alpha-stannous selenide, -1.2% (100) biaxial strain; LDA; volume: 25.2 Å³/atom; vs experiment: unstrained SnSe (Fm-3m): volume 27.27 Å³/atom (diffraction)
InSi₂NbO₈ (I4̄m2, No. 119); PET-MAD-S 1.6 (machine-learned potential); shear modulus (Hill average): 97.44 GPa; Young's modulus (Hill average): 255.3 GPa; elastic constant C11: 392.1 GPa; elastic constant C12: 81.00 GPa; elastic constant C13: 156.8 GPa; elastic constant C33: 473.7 GPa
MoCrN₂ (P3̄m1, No. 164), uniaxial [11̄00] strain of +1.5%; PET-OMat-S (machine-learned potential); energy relative to the unstrained cell: 1.904 meV/atom; uniaxial stress, positive in tension: 4.354 GPa
Al₃CuPt (P3m1, No. 156), -1% (0001) biaxial strain; EAM (force field) (remark: doubtful: it relaxed to a cell whose proportions differ from the given one's by over 8%); lowest optical phonon at the zone centre (negative if imaginary): 70.26 cm⁻¹
CuNa₂LiSe₂ (P6̄m2, No. 187), -1% (0001) biaxial strain; PBEsol; volume: 19.5 Å³/atom
Ti₃NbO₈ (Pmm2, No. 25); PBEsol; energy of formation: -2.95 eV/atom
LuScO₃ (P3m1, No. 156), +1.6% (0001) biaxial strain; PBEsol; static permittivity: 22.8
YSbTe₄ (P6̄m2, No. 187), 1.5 GPa; PBE; lattice constant a: 4.273 Å; lattice constant c: 12.31 Å; density: 6.150 g/cm³; mean distance to the nearest neighbour: 3.064 Å; shortest distance from Te to its first shell of neighbours: 3.027 Å; longest distance from Te to its first shell of neighbours: 3.101 Å